| formula | space group | case | theory | result | measured |
|---|---|---|---|---|---|
| ZrTiO4 (zirconium titanate) | Pmmm | +2% strain applied along the [001] axis | HSE06 | calculated band gap 3.3 eV | unstrained ZrTiO4 (alloy, Pbcn): band gap 3.65 eV (diffuse reflectance at room temperature) |
| CaLaTi2O6 | Fm-3m | - | PBE | a 7.840 Å; D_calc 5.110 g cm⁻³; avg. NN distance rNN 2.122 Å | - |
| 1T-tungsten diselenide | - | - | GFN1-xTB (tight binding) | incompressibility 62 GPa | WSe2 (P63/mmc): bulk modulus 72 GPa |
| Ni (nickel) | - | - | PBEsol | near-Fermi-level density of states (DOS, window half-width ≈ 0.2 eV) 1.618 states/eV per atom; average band velocity magnitude at EF 2.919 10⁵ m/s; spin polarization near the Fermi level -78.67 %; highest spin moment of any atom 0.688 Bohr magnetons | ordered moment 0.62 μB (for Ni, neutron scattering) |
| BiI3 (bismuth triiodide) | - | 2D sheet | PW91 | calculated band gap 2.6 eV | - |
| MnHfO2Br2 | Pmm2 | - | rev-vdW-DF2 | average volume per atom 20 A^3/atom | - |
| W2MoO9 | Cmmm | - | HSE06@PBE | calculated direct band gap 2.631 eV | - |
| CaGaAl2As | P3m1 | - | revTPSS | near-Fermi-level density of states (DOS, window half-width ≈ 0.2 eV) 0.214 states/eV per atom | - |
| MgZnO2 | Cm | +3% strain applied along the [001] axis | PBE | average electron effective mass 0.26 m_e | - |
| InGa2ScN4 | P3m1 | - | HSEsol | calculated direct band gap 2.199 eV | - |
| Sr2HfZrO6 | Pmm2 | - | PBEsol | E_f -3.4 eV atom⁻¹ | - |
| MoCrC2 | P6_3/mmc | - | PET-OMat-S (machine-learned potential) | frequency of the lowest Γ-point optical mode (negative values denote imaginary frequencies) 136.8 cm^-1 | - |